compound & symmetry & system & method & remark & result & measured \\
\hline
La-Ta-Ir compound LaTa2Ir2 & Fmmm, #69 & - & HSE06 & - & mean atomic volume 21.1 A^3/atom & - \\
Sr-Ag-Zn-Al compound SrAgZn2Al & Imm2, #44 & - & PBEsol & - & mean atomic volume 20.5 A^3/atom & - \\
AuGaSnS4 (gold gallium tin sulfide) & I-4, #82 & lattice fixed to that of AgGaSnS4 & HSE06 & - & computed direct gap Eg,dir 1.893 eV & - \\
AsSbSr & P3m1, #156 & - & r2SCAN & - & mean atomic volume 30.2 A^3/atom & - \\
K3ScCl6 & R-3 & +0.8% uniaxial strain along [0001] & r2SCAN & - & E(ε) − E(0) 0.106 meV/atom; uniaxial stress (tension positive) 0.140 GPa & - \\
K2TaBiO6 (potassium tantalum bismuth oxide) & Fm-3m, #225 & - & PBEsol & - & Hill shear modulus 101.4 GPa; VRH-averaged elastic modulus E 248.8 GPa; Poisson's ratio (Voigt–Reuss–Hill average) 0.227; polycrystalline longitudinal sound velocity 6.436 km s⁻¹; polycrystalline transverse sound velocity 3.823 km s⁻¹ & - \\
NaAgGa2S4 (sodium silver gallium sulfide) & I-4, #82 & - & vdW-DF3-opt2 & - & E_form -0.80 eV atom⁻¹ & - \\
Ni6Zn2N (nickel zinc nitride) & Fm-3m, #225 & - & HISS & - & mean atomic volume 10.5 A^3/atom & - \\
Re4S5Se3 & Cm & - & LDA & doubtful: it includes the strain energy of another functional's geometry & E_form -0.52 eV atom⁻¹ & - \\
Nb-Rh-Sn compound NbRhSn & F-43m, #216 & uniaxial strain ε = +1.5% along [111] & OFR2 & - & mean atomic volume 19.4 A^3/atom & unstrained NbRhSn (F-43m): volume 19.21 Å³/atom (diffraction) \\
Ba2I2MgS2 & I4/mmm, #139 & - & r2SCAN & - & mean atomic volume 32.2 A^3/atom & - \\
Li2TaBiO6 (lithium tantalum bismuth oxide) & R3, #146 & +1.5% (0001) biaxial strain & r2SCAN & - & computed band-gap energy 2.05 eV & - \\
wurtzite-derived N3PZn2 & - & +2% (010) biaxial strain & PBEsol & - & E(ε) − E(0) 9.186 meV/atom; mean in-plane normal stress in the tension-positive convention 6.972 GPa & - \\
Cu4MnSe4 & I-42m & - & PBEsol & - & frequency of the lowest Γ-point optical mode (negative values denote imaginary frequencies) 63.98 1/cm & - \\
Sr2BiSbO6 & R-3 & - & BEEF-vdW & doubtful: the cell and its end members may not have kept one structure & enthalpy of mixing ΔH_mix from the R-3 end members SrBiO3 and SrSbO3 -120.2 meV/atom & - \\
Ge2MgS2Se & I4/mmm, #139 & - & PBEsol & - & electron effective mass m* 0.14 mₑ & - \\
ordered AgAlTe0.5Se1.5 & C2, #5 & - & r2SCAN & - & hole effective mass (harmonic mean over directions) 0.424 mₑ; maximum zone-centre vibrational frequency of the computational cell 353.4 1/cm; enthalpy of mixing ΔH_mix from the I-42d end members AgAlTe2 and AgAlSe2 10.11 meV/atom & - \\
Cd3BeSeTe3 & R3m & - & r2SCAN & - & hole effective mass (harmonic mean over directions) 0.271 mₑ & - \\
Ag6Al & C2/m & - & HISS & - & computed band-gap energy 0.00 eV & - \\
Ba-Cu-Zn compound Ba4CuZn & P4/mmm, #123 & lattice fixed to that of Ba4AgZn & r2SCAN & - & e-ph resistivity at room temperature (I ∥ ab) 79.58 uOhm cm; e-ph resistivity at room temperature (I ∥ c) 79.11 uOhm cm; electron-phonon coupling strength λ 0.660; electron mean free path λ (300 K) 3.265 nm & - \\
C4MoSi3 & Cm, #8 & - & PBEsol & - & density of states within about 0.2 eV of the Fermi energy 0.361 states/eV per atom & - \\
Ag5Pt & Pmmm & - & LDA & - & density of states within about 0.2 eV of the Fermi energy 0.282 states/eV per atom & - \\
A-La2O3 & - & +2.4% [0001]/[11-20] shear strain & PBEsol & without LO-TO splitting & highest optical phonon frequency at Γ 440 1/cm & unstrained La2O3 (P-3m1): highest zone-centre phonon 408 cm⁻¹ (single crystal, Raman spectroscopy) \\
Ba2RuAlO6 (barium ruthenium aluminum oxide) & Fm-3m, #225 & - & rev-vdW-DF2 & not the ground state & net spin moment 0.29 μB/atom & - \\